Computed values

| crystal | space group | system | experiment | theory | remark | result |
|---|---|---|---|---|---|---|
| ZnCrTe₂ | R3̄m | - | - | PBEsol | not the ground state | lattice constant a 3.931 Å; lattice constant c 19.90 Å; density 6.971 g/cm³; mean distance to the nearest neighbour 2.777 Å; shortest distance between two atoms 2.742 Å |
| ordered Sc₂Se₀.₅Te₂.₅ | Cm | 2D slab, thickness 1 layer | - | HSEsol | - | calculated smallest direct gap 0.982 eV |
| ordered Mg₀.₅Zn₀.₅In₀.₅Al₁.₅O₄ | Cm | - | - | HSE06+D3(BJ)-ATM | - | calculated band gap 4.23 eV |
| ordered ZrTa₀.₅Nb₀.₅N₂ | Pmm2 | Bi-for-Nb substitution, 1 out of 4 | - | PET-OMAD-S (machine-learned potential) | - | substitution energy 6.21 eV |
| In₃As₂Sb | P3m1 | neutral In-on-As antisite (site 1 of 2), 24-atom supercell, referenced to the pure elements | - | PBEsol | doubtful | formation energy 1.57 eV |
| gallium(II) sulfide (GaS) | - | Cd-for-Ga substitution in a sheet, 1 out of 18 | - | PW91 | doubtful | ionization potential 5.94 eV |
| ordered Si₀.₅Ge₀.₂₅Sn₀.₂₅ | Cm | - | - | PBEsol | - | volume 24.0 Å³/atom |
| FeTa₃ | Fm3̄m | - | - | PET-OMat-S (machine-learned potential) | - | formation energy 0.02 eV/atom |
| IrMn₃(101̄0) surface | P6₃/mmc | 8.9 Å thick film | - | PBE | doubtful | mean distance to the nearest neighbour 2.404 Å; distance between the film's outermost nuclei 7.331 Å; shortest distance between two atoms 2.339 Å |
| ZnMnS₂ | Cm | Al-for-Zn substitution, 1 out of 8 | - | PBE | doubtful | net spin moment of the cell 0.129 μB; largest spin moment on one atom 3.824 μB |
| NbCo₃Li₂O₈ | R3̄m | neutral vacancy on the Co sublattice, supercell of 28 atoms | - | PBEsol | - | net spin moment of the cell 3.001 μB; largest spin moment on one atom 0.552 μB |
| Ti2NbVSi8 | C222 | - | - | PBEsol | - | density 4.707 g/cm³; mean distance to the nearest neighbour 2.504 Å; lattice constant a 8.160 Å; lattice constant b 8.492 Å; lattice constant c 4.727 Å; mean distance from V to its 10 nearest neighbours 2.620 Å |
| MoW₂Si₆ | C222 | - | - | PET-OMAD-S (machine-learned potential) | - | volume 13.3 Å³/atom |
| rutile vanadium dioxide | P4₂/mnm | - | volume = 9.77 Å³/atom (diffraction) | PET-OMat-S (machine-learned potential) | doubtful: it relaxed to a cell whose proportions differ from the given one's by over 8% | volume 10.3 Å³/atom |
| InBP₂(112̄0) surface | R3m | 7.3 Å thick film | - | PBEsol | - | electron affinity 4.48 eV |
| PtHf₄S₈Se₂ | Cm | - | - | PET-MAD-S 1.6+D3(BJ) (machine-learned potential) | - | formation energy -1.52 eV/atom |